Simulation summary

- Rb2In2HfO6 in C2/m: DFT-r2SCAN mass per unit volume 6.15 g/cm3, energy above the convex hull of competing phases 31 meV per atom, cohesive energy per atom 4.98 eV per atom
- Na2PbCl6 in P312: DFT-HSE06 calculated band gap 2.55 eV
- InPS4 in I-4: DFT-HSE06 calculated band gap 3.46 eV; vs lab value: band gap = 3.44 eV
- Tl3NbS4 in I-43m: r2SCAN+rVV10 formation energy per atom -0.77 eV per atom